Computed values

SiSe (Cmc2_1) | r2SCAN+D4 | shear modulus: 20 GPa | elastic modulus: 48 GPa
Rb10Ca2O7 (C2) | r2SCAN | net magnetization: 0.00 Bohr magnetons per atom
MgNb4Se8 (F-43m) | r2SCAN | net magnetization: 0.00 Bohr magnetons per atom
half-Heusler YAuPb | r2SCAN+rVV10 | density: 10.59 g/cm3 | decomposition energy (negative if stable): -87 meV atom⁻¹ | cohesive energy per atom: 4.56 eV per atom | total density of states (TDOS) at E_F: 0.04 per eV per atom
La2Ti2O7 (P21) | PBEsol | volume: 12.5 Å³/atom [experiment: volume 12.65 Å³/atom (diffraction)]
Sc3ZnAl7Ge (Cmcm) | r2SCAN | E_form: -0.46 eV per atom
Lu2Sc2SiBiTe2 (R-3m) | r2SCAN | E_form: -1.09 eV per atom
La2PoTe3 (P-4m2) | r2SCAN+rVV10 | calculated bandgap energy: 0.00 eV
HgCd5O6 (C2/m) | HSE06 | E_form: -0.87 eV per atom
AgCu2Sc3TeSe5 (P31m) | r2SCAN | net magnetization: 0.00 Bohr magnetons per atom
Ti3W4C7 (R-3m) | r2SCAN | shear modulus: 251 GPa | elastic modulus: 604 GPa
ordered Mg0.75Zn0.25Au (P4/mmm) | phonons alone in r2SCAN, at 300 K | r2SCAN electron mean free path at 300 K: 12.9 nm